Simulation summary

r²SCAN run on HoIr intermetallic (Pm3̄m) finished: net moment without 4f moments = 0.00 μB per formula unit
r²SCAN run on La5InAl4 (P4/mmm) finished: interband ε2 (0.5 eV) = 13, interband ε2 (0.75 eV) = 28, interband ε2 (1 eV) = 44, interband ε2 (1.25 eV) = 52, interband ε2 (1.5 eV) = 43, interband ε2 (2 eV) = 20
r2SCAN+rVV10 run on sodium yttrium neptunium selenide Na₃Y₃NpSe₈ (R3̄m) finished: volume = 27 Å³/atom
r²SCAN run on Ti₂Pt₃Zn intermetallic (C2/m) finished: states at Fermi level with spin-orbit coupling = 0.39 per eV per atom, cohesive energy with spin-orbit coupling = 5.27 eV/atom
r²SCAN run on ordered Rb₁.₅K₀.₅MgSn (Pm), Sn-119 Mossbauer data finished: mean isomer shift against CaSnO3 or SnO2 = 2.07 mm/s
r2SCAN+rVV10 run on Cd₄GeSe₆ (Cc) finished: volume = 26 Å³/atom; vs experiment: volume 26.27 Å³/atom (293 K, diffraction)
r²SCAN run on MgHf₅ intermetallic (P6̄2m) finished: resistivity times mean free path along worst axis = 32.1 ×10⁻¹⁶ Ω m²
r2SCAN+rVV10 run on ThIBr₃ (C2/m) finished: mean electron effective mass = 3.30 m_e
r²SCAN run on MoAl3 (Immm) finished: resistivity times mean free path along worst axis = 28.6 ×10⁻¹⁶ Ω m²
r2SCAN+rVV10 run on Cs2AgI (Cmcm) finished: plasma frequency = 0.48 eV, rms Fermi velocity = 2.02 ×10⁵ m/s, resistivity times mean free path = 487 ×10⁻¹⁶ Ω m², lowest plasma frequency = 0.12 eV, highest plasma frequency = 0.61 eV, resistivity times mean free path along best axis = 310 ×10⁻¹⁶ Ω m²
r2SCAN+rVV10 run on Sc2Se3 (P21/m) finished: energy above hull = 40 meV/atom, cohesive energy = 5.24 eV/atom, density = 4.47 g/cm³; vs experiment: Sc2Se3 (Fddd): cohesive energy 4.91 eV per atom (heats of formation); Sc2Se3 (Sc2S3 type, orthorhombic, Fddd): density 4.55 g/cm³ (298 K)
r²SCAN run on Ta₂NbRu intermetallic (P4/mmm) finished: mean Bader charge (Ta) = 0.54 e, mean Bader charge (Nb) = 0.18 e, mean Bader charge (Ru) = -1.27 e
r2SCAN+U run on potassium magnesium plutonium bromide KMgPuBr₆ (P3̄1c) finished: other spins edge below the valence band top = 1.09 eV, other spins edge above the conduction band bottom = 1.72 eV
r²SCAN run on rubidium thallium oxide Rb₃TlO₃ (P2₁/c) finished: mean Bader charge (Rb) = 0.82 e, mean Bader charge (Tl) = 1.26 e, mean Bader charge (O) = -1.24 e
r2SCAN+rVV10 run on MnTiSe4 (C2/m) finished: elastic constant (C11) = 35.6 GPa, elastic constant (C12) = 26.6 GPa, elastic constant (C13) = 26.0 GPa, elastic constant (C22) = 110 GPa, elastic constant (C23) = 19.0 GPa, elastic constant (C33) = 87.7 GPa
r²SCAN run on Hf₄C₂S (R3̄m) finished: volume = 16 Å³/atom
r2SCAN+rVV10 run on C₈H₁₀N₄O₂ (P1̄) finished: electron mass (at 3° from [111]) = 1.9 m_e, electron mass (at 5° from [11−1]) = 10 m_e, electron mass (at 10° from [1−10]) = 35 m_e
r2SCAN+rVV10 run on Fe2Nb5VSe20 (Pm) finished: nearest neighbours (Se–Se) = 2.35 Å, nearest neighbours (Fe–Se) = 2.42 Å, nearest neighbours (V–Se) = 2.44 Å, nearest neighbours (Nb–Se) = 2.47 Å
HSE06 run on CsS₂O₄ (P2₁/c) finished: calculated band gap = 3.8 eV
r²SCAN run on molybdenum nickel boride MoNiB (Pnma) finished: electrons per atom (filled shells, Mo 4d) = 5.2, band centre from the Fermi level (filled shells, Mo 4d) = -3.52 eV, electrons per atom (filled shells, Ni 3d) = 8.7, band centre from the Fermi level (filled shells, Ni 3d) = -2.94 eV, electrons per atom (filled shells, B 2p) = 2.7, band centre from the Fermi level (filled shells, B 2p) = -4.47 eV
r2SCAN+rVV10 run on cesium platinum uranium selenide CsPtUSe₃ (Cmcm) finished: mean Bader charge (Cs) = 0.79 e, mean Bader charge (Pt) = -0.36 e, mean Bader charge (U) = 1.90 e, mean Bader charge (Se) = -0.78 e
r²SCAN run on CuAu₃Zn intermetallic (C2/c) finished: states at the Fermi level = 0.26 per eV per atom
r²SCAN run on Co₂Pd₂Pt intermetallic (Immm) finished: quadrupole coupling size (Pd) = 30.0 MHz, highest NQR line (Pd) = 8.44 MHz
r²SCAN run on rubidium copper cobalt selenide RbCuCoSe₃ (P2₁/m) finished: formation energy = -0.6 eV/atom